First-principles data

SCAN run on tetragonal LaC2 (I4/mmm) finished: volume = 17.0 Å³ per atom [lab value: volume = 16.95 Å³/atom (diffraction)]
r2SCAN+D4 run on beta-FeB (Pnma) finished: elastic constant C33 = 474 GPa, elastic constant C44 = 197 GPa, elastic constant C66 = 202 GPa
vdW-DF3-opt2 run on Ga2Y (P6/mmm) finished: lattice constant a = 4.191 Å, lattice constant c = 4.066 Å [lab value: a = 4.211, c = 4.112 Å (diffraction)]
mTASK run on O11Pr2Te4 (C2/c), on the r2SCAN structure (remark: 4f levels left out) finished: calculated least direct gap = 4.99 eV
hybrid DFT (HSE06) run on SrBi2Nb2O9 (Cmc21), on the r2SCAN structure finished: calculated least direct gap = 3.64 eV [lab value: band gap = 3.43 eV (orthorhombic)]
optB88-vdW run on paramelaconite (Cu4O3) (remark: in its own antiferromagnetic order) finished: net moment = 0.00 μB per atom
BLYP run on CdCl2-type Cl2Fe (remark: it relaxed far from the starting structure) finished: energy of formation = -0.80 eV per atom [lab value: formation enthalpy = -341.8 kJ/mol (298 K, review of thermochemical data)]
r2SCAN+D3 run on scheelite-type BaMoO4 (I4_1/a) finished: static permittivity = 9.3 [lab value: static permittivity = 8.6 (polycrystal, microwave dielectric measurement)]
revPBE+D3 run on wurtzite ZnS (P63mc) finished: isotropic shear modulus = 31.3 GPa, isotropic Young's modulus = 82.9 GPa, isotropic Poisson's ratio = 0.322, elastic constant C11 = 121 GPa, elastic constant C12 = 60.5 GPa, elastic constant C13 = 46.5 GPa [lab value: shear modulus = 33.3 GPa (single crystal), Young's modulus = 87.3 GPa (single crystal), Poisson's ratio = 0.31 (single crystal), C11 = 122 GPa (single crystal, ultrasonic), C12 = 59 GPa (single crystal, ultrasonic), C13 = 50.9 GPa]
DFT-PBEsol run on Au3Y (Pmmn) finished: volume = 19.1 Å³ per atom
DFT (r2SCAN) run on CeIn5Rh (P4/mmm) finished: cohesive energy = 3.63 eV per atom
PBE+D3 run on columbite CoNb2O6 (remark: D3 may have made this false) finished: calculated least direct gap = 0.35 eV